We ran revTPSS on cubic TiRhCoCd (F-43m) and found that its DOS near EF (about ±0.2 eV) is 0.283 states/eV per atom and its mean carrier speed at the Fermi energy is 3.349 10⁵ m/s.

We ran HSE06+D3 on orthorhombic CSe₂ (Pbcn) and found that its calculated energy band gap is 3.12 eV.

When orthorhombic Ta₁₁W (Cmmm) is calculated with PET-OMAD-S (machine-learned potential), the ΔHf is -0.01 eV atom⁻¹.

We ran r²SCAN on rhombohedral CdFeC₂O₆ (R-3) (alternating spin-up and spin-down (0001) planes) and found that its calculated energy band gap is 0.00 eV.

When tetragonal Li₂RaTiSe₄ (I-42m) is calculated with GGA-PBEsol, the elastic modulus C13 is 23.04 GPa, the elastic modulus C33 is 49.94 GPa, the elastic modulus C44 is 10.62 GPa, the Hill-averaged Poisson ratio is 0.331, the isotropic aggregate VP is 3.338 km s⁻¹ and the S-wave velocity of the polycrystalline material is 1.679 km s⁻¹.

When tetragonal Fr₂NiH₄ (I4/mmm) is calculated with r²SCAN+rVV10, the calculated minimum direct energy gap is 1.295 eV.

We ran HSE on trigonal CaInVF₆ (P312) (+2% axial strain in the [0001] direction) and found that its net magnetization is 0.22 Bohr magnetons per atom.

We ran GGA-PBEsol on trigonal SrNiSeO₆ (P312) (remark: without LO-TO splitting) and found that its ω_max(Γ) is 699 cm⁻¹.

When unstrained C24H16F4I2N2 (P-1) is measured, the volume is 11.66 Å³/atom (173 K, diffraction). We ran rVV10 on triclinic C₂₄H₁₆F₄I₂N₂ (P-1) (+1.2% axial strain in the [010] direction) and found that its mean atomic volume is 11.3 A^3/atom.

When triclinic CsTlIn₂ICl₃ (P1) (P1 atomic arrangement with 45% mixed pairs) is calculated with PBEsol+D3(BJ) (remark: doubtful: it includes the strain energy of another functional's geometry), the relative energy vs. Pm ordering is -31.88 meV per atom.

We ran LDA on In2B4P3Sb3 (P3m1) and found that its DOS near EF (about ±0.4 eV) is 0.188 states/eV per atom.

We ran r²SCAN on rhombohedral Zr₂In₂C (R-3m) and found that its a-axis lattice constant is 3.371 Å, its c is 30.76 Å, its calculated density is 6.981 g/cc and its average nearest-neighbor distance is 2.506 Å.

We ran MACE-MPA-0 (machine-learned potential) on cubic ZnAg₃ (Pm-3m) and found that its bulk elastic modulus is 79 GPa.

Measurements on unstrained CdAs2 (I4122) find a = 7.95, c = 4.67 Å (powder, X-ray diffraction). Measurements on unstrained CdAs2 (tetragonal, I4122) find a density of 5.88 g/cm³. When tetragonal CdAs₂ (I4₁22) (ε_biax = +1.6% in the (100) plane) is calculated with HSE, the c is 4.777 Å, the calculated density is 5.642 g/cc, the average nearest-neighbor distance is 2.535 Å, the d_min(As–first shell) is 2.435 Å, the maximum first-shell As–neighbour separation r_max is 2.748 Å and the perpendicular strain ε⊥ along the (100) normal is -2.034 %.

We ran PET-OMAD-S (machine-learned potential) on hexagonal La2O3 (P-3m1) (+3.6% shear strain between [0001] and [1-100]) (remark: doubtful: it relaxed to a cell whose proportions differ from the given one's by over 8%) and found that its ΔE vs. the undeformed cell is 4.504 meV per atom and its shear component of the stress tensor is 2.451 GPa.

We ran PET-OMAD-S (machine-learned potential) on tetragonal Rb₂TiClBr₅ (I4mm) and found that its lowest optical-branch frequency at the BZ center (negative for an imaginary mode) is 18.09 cm⁻¹.

In experiments on LiCrTe2 (P-3m1), the ordered moment is 2.36 μB (for Cr, 4 K, neutron powder diffraction). We ran LDA on trigonal LiCrTe₂ (P-3m1) and found that its largest local magnetic moment (spin contribution) is 3.246 μ_B.

We ran HSE on monoclinic Ge₂SnTe₄ (C2/m) (ε_biax = -2.4% in the (001) plane) and found that its DOS near EF (about ±0.2 eV) is 0.324 states/eV per atom.

We ran rev-vdW-DF2 on In2Se5 (Cc) (-1% uniaxial strain along [100]) and found that its direction-averaged hole mass mh (harmonic mean) is 0.993 m₀, its ΔE vs. the undeformed cell is 0.417 meV per atom and its stress along the uniaxial loading direction (positive for tension) is -0.461 GPa.

As measured, unstrained SnS (Pnma) has a volume of 24.31 Å³/atom (diffraction). We ran HSE on monoclinic SnS (P2₁/m) (ε_biax = +1.5% in the (010) plane) and found that its mean atomic volume is 25.4 A^3/atom.

We ran GGA-PBEsol on hexagonal Ta₆FeP₂ (P-62m) and found that its calculated density is 14.46 g/cc, its average nearest-neighbor distance is 2.548 Å, its a-axis lattice constant is 6.868 Å, its c is 3.383 Å and its P-site bond length averaged over the 9 nearest neighbours is 2.651 Å.

We ran PET-OMAD-S+D3(BJ) (machine-learned potential) on trigonal CdHfN₂ (P3m1) and found that its lowest optical-branch frequency at the BZ center (negative for an imaginary mode) is 64.99 cm⁻¹.

When Hf2SnGeO8 (Cmmm) (on the lattice of Hf2TiGeO8) is calculated with DD-RSH-CAM, the calculated minimum direct energy gap is 5.273 eV.

We ran PET-OMat-S (machine-learned potential) on orthorhombic AlRhCu₂Ni₂ (Imm2) and found that its lowest optical-branch frequency at the BZ center (negative for an imaginary mode) is 11.63 cm⁻¹.

When MnFeB8 (P2/m) is calculated with r²SCAN, the ΔHf is -0.17 eV atom⁻¹.

We ran BLYP on NaCdCO3F (P-6m2) and found that its mean atomic volume is 14.1 A^3/atom.

We ran r²SCAN on orthorhombic Sc₂S₂Te (Immm) and found that its ΔHf is -1.94 eV atom⁻¹.

We ran LDA on tetragonal Rh₂CoPb (I4/mmm) and found that its ΔHf is 0.15 eV atom⁻¹.

When monoclinic MnVB₆ (Cm) is calculated with LDA (remark: doubtful: it includes the strain energy of another functional's geometry), the ΔHf is -0.39 eV atom⁻¹.

When monoclinic AuSnAs (C2) is calculated with HSE (remark: doubtful: it includes the strain energy of another functional's geometry), the ΔHf is -0.10 eV atom⁻¹.

We ran PET-OMat-S (machine-learned potential) on monoclinic CsTaCl₆ (C2/m) and found that its mean atomic volume is 36.9 A^3/atom.

We ran r²SCAN on NaMnPO5 (P-1) (+3% shear strain between [001] and [010]) and found that its average nearest-neighbor distance is 1.687 Å, its d_min(P–first shell) is 1.539 Å and its maximum first-shell P–neighbour separation r_max is 1.544 Å.